Benchmark for NaCl-type GdSb

### Volume
| source | value | notes |
|---|---|---|
| r²SCAN+rVV10 | 30.31 Å³/atom | calculated |
| MACE-MPA-0 (machine-learned potential) | 30.84 Å³/atom | calculated |
| LDA | 28.65 Å³/atom | calculated |
| r²SCAN | 30.77 Å³/atom | calculated |
| measured | 30.04 Å³/atom | diffraction |

### Lattice constant a
| source | value | notes |
|---|---|---|
| GGA-PBEsol | 6.171 Å | calculated |
| LDA | 6.119 Å | calculated |
| measured | 6.22 Å | - |
| measured | 6.219 Å | rocksalt |

### Formation energy
| source | value | notes |
|---|---|---|
| r²SCAN+rVV10 | -1.355 eV/atom | calculated |
| r²SCAN | -1.351 eV/atom | calculated |
| measured | -65.5 kcal/mol, or -1.42 eV/atom | formation enthalpy, NaCl type |
| measured | -240.1 kJ/mol, or -1.244 eV/atom | formation enthalpy, powder, 300 K, calorimetry |